Computed values

Sr2Ta2O7 (C2/m) was studied in GGA-PBEsol, where its static k value equals 9.6.

Within PET-OMat-S (machine-learned potential), B19 TiAu (biaxially strained by +1% in the (001) plane) is found to have a frequency of the lowest Γ-point optical mode (negative values denote imaginary frequencies) of 67.25 cm^-1.

Within r2SCAN-L, ZrTiZn (P4/mmm) is found to have a formation energy per atom of -0.15 eV/atom.

ordered Ta$_{0.5}$Nb$_{0.5}$W$_{0.5}$Mo$_{1.5}$ (Pm) was studied in HSE, where its calculated band-gap energy equals 0.00 eV.

Within r²SCAN, Sc6Sn2SiTe3 (C2/m) is found to have a cell length a of 7.126 Å, a b lattice parameter of 12.33 Å, a cell length c of 7.214 Å, a theoretical density of 5.094 g/cc, an average nearest-neighbor distance of 2.828 Å and an interaxial angle β in the conventional cell of 109.2 deg.

Within bond-order (force field), wurtzite ZnTe (P6$_3$mc) is found to have a cell volume per atom of 27.4 Å3/atom. When it is measured, the volume is 27.59 Å³/atom (diffraction).

Cu$_3$AgIn (Cm) (P = 20 GPa) was studied in r²SCAN, where its longest Cu–X distance (X = first-shell neighbor) equals 2.908 Å and its dilatation ΔV/V equals -11.37 %.

Within PET-MAD-S 1.6+D3(BJ) (machine-learned potential), Na$_2$LiBi (P6$_3$/mmc) (remark: without LO-TO splitting) is found to have a highest-frequency Γ mode without LO–TO splitting of 306 cm^-1.

ZrHfS3Te (P3m1) was studied in LDA, where its N(E) within ~0.2 eV of E$_F$ equals 0.270 states/eV per atom.

Within optB86b-vdW, SrCu2 (Fd-3m) is found to have a formation energy per atom of 0.03 eV/atom.

Within G0W0+BSE, NaHS (I4/m) (biaxially strained by -1.2% in the (001) plane) is found to have a n$_{BSE}$(589 nm) of 1.994.

Within TASK, BaHfAs$_2$O$_8$ (C2/m) (remark: doubtful) is found to have a m$_h$* (harmonic average over directions) of 4.169 m0.

Within GGA-PBEsol, In$_7$As$_2$Sb$_5$ (R3m) (+1.5% [11-20] uniaxial strain, lateral dimensions fixed) is found to have a frequency of the lowest Γ-point optical mode (negative values denote imaginary frequencies) of 20.22 cm^-1.

Within LDA, MgZrIrIn (F-43m) (remark: without LO-TO splitting) is found to have a highest-frequency Γ mode without LO–TO splitting of 301 cm^-1.

Within vdW-DF3-opt1, RhNi$_2$Al$_3$ (P-3m1) is found to have a calculated band-gap energy of 0.00 eV.

Hf3ZrN2S2 (P3m1) was studied in r²SCAN, where its N(E) within ~0.2 eV of E$_F$ equals 0.385 states/eV per atom.